Simulation summary

Within SevenNet-0+D3(BJ) (machine-learned potential), Ge4N4SO (Cm) is found to have a volume of 14.5 Å³/atom.
Within PET-OMAD-S (machine-learned potential), cubic CdIrLi₂ (#216) (remark: without LO-TO splitting) is found to have a maximum zone-center phonon frequency (no LO-TO splitting) of 373 cm-1.
Within DFT-PBE, anatase-type stannic oxide (#141) is found to have a volume of 14.1 Å³/atom. In the lab, SnO2 (P42/mnm) shows a volume of 11.91 Å³/atom (diffraction).
Within PBE+D3(BJ), NbMo2S3Se3 (P3m1) is found to have a formation energy of -0.90 eV atom⁻¹.
Within TPSS, WC-type NbN (P-6m2) (+2% uniaxial strain along [0001]) is found to have a DOS within ~0.2 eV of EF of 0.092 states/eV per atom.
β-nickel monoaluminide was studied in DFT-PBE (remark: without LO-TO splitting), where its maximum zone-center phonon frequency (no LO-TO splitting) equals 290 cm-1.
Within PBE+D3(BJ), tetragonal germanium(IV) sulfide (GeS₂) (#137) ((001)-plane biaxial strain: -4.5%, cell clamped out of plane) is found to have a lowest q = 0 optical phonon frequency ν_opt (minus sign if imaginary) of 46.90 cm-1, a ⟨ε∞⟩ of 6.682 and an isotropically averaged refractive index n(λ → ∞) of 2.585. Measurements on unstrained GeS2 (amorphous) find a refractive index of 2.2 (at 589 nm).
Nb5N6 (P63/mcm) (+2% biaxial strain in the (11-20) plane, other dimensions held) was studied in DFT-PBE, where its DOS within ~0.4 eV of EF equals 0.301 states/eV per atom.
orthorhombic CuK₂Sb (#63) ((001) in-plane biaxial strain of -1%) was studied in DFT-r2SCAN, where its hole conductivity effective mass (directional harmonic mean) equals 1.369 mₑ, its E_strain equals 0.877 meV atom⁻¹ and its average in-plane stress (tensile positive) equals -0.372 GPa.
ilmenite sodium antimonate ((0001)-plane biaxial strain: +1%, cell clamped out of plane) was studied in DFT-PBEsol, where its lowest q = 0 optical phonon frequency ν_opt (minus sign if imaginary) equals 148.5 cm-1, its ⟨ε∞⟩ equals 3.341, its isotropically averaged refractive index n(λ → ∞) equals 1.828 and its ne − no equals -0.239. In experiments on unstrained NaSbO3 (R-3), the refractive index is 1.75 (powder, commercial grade, about 95% pure) and the size of the birefringence is 0.21 (at 589 nm, optically negative, rotary compensator).
Within PET-OMat-S (machine-learned potential), trigonal GaN₂Y (#156) is found to have a modulus of rigidity (Hill average) of 32.87 GPa, an aggregate Young's modulus Y (VRH) of 90.39 GPa, an elastic stiffness c11 of 169.9 GPa, an elastic stiffness c12 of 92.28 GPa, an elastic stiffness c13 of 97.67 GPa and an elastic stiffness c33 of 171.9 GPa.
hexagonal WC (P-6m2) was studied in DFT-PBEsol, where its formation energy equals -0.24 eV atom⁻¹. Experimentally, it has a formation enthalpy of -40.041 kJ/mol (298 K).
Within PBE+D3(BJ), trigonal LiNaNbSe₂ (#156) is found to have a DOS within ~0.2 eV of EF of 0.403 states/eV per atom.
Within optB88-vdW, orthorhombic HfNbO₈Ti₂ (#35) (at 2.5 gigapascals) (remark: doubtful) is found to have a DOS within ~0.4 eV of EF of 0.343 states/eV per atom and a near-EF spin polarization of 37.88 %.
Within WC, Sn2FeNbO6 (P4/mmm) (at 1.5 GPa) (remark: doubtful) is found to have a volume of 12.2 Å³/atom.
monoclinic AlIn₃N₄ (#12) (uniaxial strain ∥ [001]: +2%) was studied in GFN1-xTB (tight binding), where its E_strain equals 4.221 meV atom⁻¹ and its stress along the uniaxial loading direction (positive for tension) equals 4.424 GPa.
monoclinic As₂P₂PbSi₂Sn (#8) was studied in DFT-PBEsol, where its volume equals 19.5 Å³/atom.
monoclinic MoSi₆W₂ (#12) (uniaxial strain ∥ [001]: +1.2%) was studied in DFT-PBE, where its cell parameter a equals 8.505 angstrom, its b-axis lattice constant equals 3.218 angstrom, its unit-cell edge length c equals 9.793 angstrom, its crystal density equals 8.481 g cm⁻³, its average nearest-neighbor distance equals 2.604 angstrom and its minimum distance from W to its nearest neighbors equals 2.630 angstrom.
rhombohedral BaFe₂HfO₆ (#155) was studied in DFT (LDA), where its magnetic moment equals 0.74 μ_B/atom.
Within DFT-r2SCAN, hexagonal Co₆Ge₄HfSi₂ (#187) ((112̄0) in-plane biaxial strain of +2%) is found to have a volume of 12.8 Å³/atom.
Within HSE06@PBE, tetragonal Cd₂Te₃Zn (#119) (uniaxial strain ∥ [001]: -1%) is found to have a calculated direct band gap of 1.632 eV.
Within DFT-PBEsol, Ti2PdAu (Pmm2) is found to have a DOS within ~0.2 eV of EF of 1.129 states/eV per atom and an average band velocity magnitude at EF of 2.647 10⁵ m/s.
Within DFT-HSE06, a 2D sheet of Br₃Cl₃Ti₂ (biaxial in-plane strain ε = +0.5%) is found to have a maximum site-projected spin moment of 0.907 μB.
Within SevenNet-0 (machine-learned potential), elpasolite Cs₂I₆LaLi is found to have a bulk modulus K of 13 GPa.
Within DFT-PBE, monoclinic hafnium titanate (HfTiO₄) (#8) is found to have a crystal density of 6.122 g cm⁻³ and an average nearest-neighbor distance of 1.953 angstrom. In experiments on HfTiO4 (Pbcn), the density is 7.21 g/cm³.
Within SevenNet-l3i5 (machine-learned potential), a sheet of GeBi2SeTe3 is found to have a formation energy of -0.23 eV atom⁻¹.
monoclinic Hf₂S₆Zr (#12) ((001) in-plane biaxial strain of -3%) was studied in PBE0@PBE, where its calculated VBM–CBM gap equals 2.04 eV.
Within WC, GaAl2B3N6 (P3m1) is found to have a hole conductivity effective mass (directional harmonic mean) of 0.716 mₑ.
Within GW (G0W0 from PBE), CuAu-ordered AsGa₂P (#115) is found to have a calculated VBM–CBM gap of 1.66 eV. When AsGa2P (alloy, F-43m) is measured, the band gap is 2.0 eV (300 K).
monoclinic CGe₉ (#8) was studied in DFT (LDA) (remark: doubtful: it includes the strain energy of another functional's geometry), where its formation energy equals 0.22 eV atom⁻¹.
Within PET-OMat-S (machine-learned potential), cubic AlCu₂Ni (#216) is found to have a modulus of rigidity (Hill average) of 33.89 GPa, an aggregate Young's modulus Y (VRH) of 94.57 GPa, an elastic stiffness c11 of 151.9 GPa, an elastic stiffness c12 of 149.3 GPa, an elastic stiffness c44 of 106.9 GPa and a Hill-averaged Poisson ratio of 0.395.
Within PET-MAD-S 1.6 (machine-learned potential), monoclinic AsNb₃P₂ (#8) (ordering with Cm symmetry, 25% of pairs unlike) is found to have a volume of 16.5 Å³/atom.